With r²SCAN, we obtain for MnP-type MoAs (space group Pnma) a modulus of rigidity (G) of 87 GPa and a Young's modulus (Y) of 224 GPa. With r²SCAN, we obtain for SrPtSb (space group P63/mmc) a density ρ of 8.23 g cm⁻³, an energy above the lowest-energy combination of other phases of 10 meV/atom, a cohesive energy of 4.41 eV/atom and a DOS at EF of 0.78 per eV per atom. With r²SCAN, we obtain for Mn2Cu3Be3 (space group I4/mmm) a ΔEf of 0.0 eV/atom. With r2SCAN+rVV10, we obtain for CuZrF6 (space group I4/m) (remark: the magnetic order is undecided) a maximum local magnetic moment of 0.81 μB, a magnetization of 0.00 T and an E(lowest non-FM order) − E(FM) of -1 meV per magnetic atom. With r²SCAN, we obtain for Y₂Na₅Te₄Cl₃ (space group P3m1, No. 156) a density ρ of 3.83 g cm⁻³, an energy above the lowest-energy combination of other phases of 33 meV/atom and a cohesive energy of 3.67 eV/atom. With PBE, we obtain for Mg2PdO4 (space group Imma) a V/N of 11 Å3/atom. With PBE, we obtain for Pd₃Hf (space group Pm-3m, No. 221) a compression modulus of 179 GPa. Calculations on AlLiB₄ (space group Immm, No. 71) with PBE yield a V/N of 8 Å3/atom. Calculations on RhMnTe (space group F-43m, No. 216) with r²SCAN yield a ΔEf of -0.5 eV/atom. With r²SCAN, we obtain for NO₂ (space group R3m, No. 160) a density ρ of 1.93 g cm⁻³, an energy above the lowest-energy combination of other phases of 109 meV/atom and a cohesive energy of 3.56 eV/atom. Experiment gives NO2 (solid, Im-3) a density of 1.979 g/cm³ (78 K). With r²SCAN, we obtain for NbAu5Ga2 (space group Pmc21) (no spin) a compression modulus of 127 GPa. Calculations on CsF₃ (space group I-42d, No. 122) (no spin) with r²SCAN yield a density ρ of 2.96 g cm⁻³ and a cohesive energy of 2.34 eV/atom. Calculations on ThScSb (space group P4/nmm) with r2SCAN+rVV10 yield a ΔEf of -0.8 eV/atom. With r2SCANh, we obtain for TaLu₂LiO₆ (space group R3, No. 146) a V/N of 12 Å3/atom. Calculations on SrSe₇O₁₅ (space group Pm, No. 6) with r2SCAN+rVV10 yield a magnetization M of 0.0 μB per atom. With HSEsol, we obtain for cubic SnRb₂I₆ a magnetization M of 0.0 μB per atom. With r2SCAN with spin-orbit coupling, we obtain for Cu2ZnSiTe4 (space group I-4) a ΔSO (r2SCAN+SOC) of 0.542 eV, a VB-edge spin splitting Δv from r2SCAN of 1 meV, a Rashba spin-orbit coupling strength at the top of the valence band in r2SCAN of 0.11 eV Å, a r2SCAN share of the spin texture along one axis near the VBM of 50 % and an overall uniaxial spin fraction at the valence band maximum in r²SCAN of 50 %. With r2SCANh, we obtain for Cs2SiS3 (space group C2/m) a V/N of 34 Å3/atom. Calculations on MnO2 (space group C2/m) with r2SCAN+U yield a V/N of 13 Å3/atom. In the lab, MnO2 (P42/mnm) shows a volume of 9.30 Å³/atom (diffraction). Calculations on Zn₂PtCo₂ (space group I4/mmm, No. 139) with r²SCAN yield a maximum local magnetic moment of 1.91 μB, a magnetization of 0.64 T, an abs(P(EF)) of 41 % and an E(lowest non-FM order) − E(FM) of 5 meV per magnetic atom. With HSE06, we obtain for MoNICl₂ (space group P-1, No. 2) a calculated smallest valence-to-conduction band separation at the same k-point of 1.54 eV. With HSE06, we obtain for AlRbGe₂O₆ (space group P-31m, No. 162) a bulk modulus calculated with the HSE06 hybrid functional of 74 GPa, a HSE06 shear modulus G of 36 GPa and an E (HSE06) of 94 GPa. Calculations on HgCdO2 (space group Cm) with r²SCAN yield a calculated bandgap of 0.8 eV. With r²SCAN, we obtain for Li2BaSrN2 (space group P-4m2) a V/N of 19 Å3/atom. With r2SCAN+rVV10, we obtain for CsNbB2O6 (space group Pmn21) a density ρ of 3.94 g cm⁻³, an energy above the lowest-energy combination of other phases of -5 meV/atom and a cohesive energy of 6.47 eV/atom. With r²SCAN, we obtain for Sn₂PS (space group P4/mmm, No. 123) a magnetization M of 0.0 μB per atom. With r2SCAN+U, we obtain for Mo₂Fe₅Li₃O₁₀ (space group P-1, No. 2) a magnetization M of 0.0 μB per atom. With r²SCAN, we obtain for Cr₃V₃BP₂ (space group P-62m, No. 189) (no spin) a compression modulus of 254 GPa. With r²SCAN, we obtain for PtIrV₆ (space group Pm-3, No. 200) a V/N of 14 Å3/atom. With HSE06, we obtain for AuCN (space group P6mm, No. 183) a calculated bandgap of 2.0 eV. With r²SCAN, we obtain for Be₄ZnO₅ (space group Cmc2₁, No. 36) a magnetization M of 0.0 μB per atom. With r2SCAN+rVV10, we obtain for Cd₂SrI₆ (space group P-3m1, No. 164) a density ρ of 5.13 g cm⁻³, an energy above the lowest-energy combination of other phases of 31 meV/atom and a cohesive energy of 2.57 eV/atom.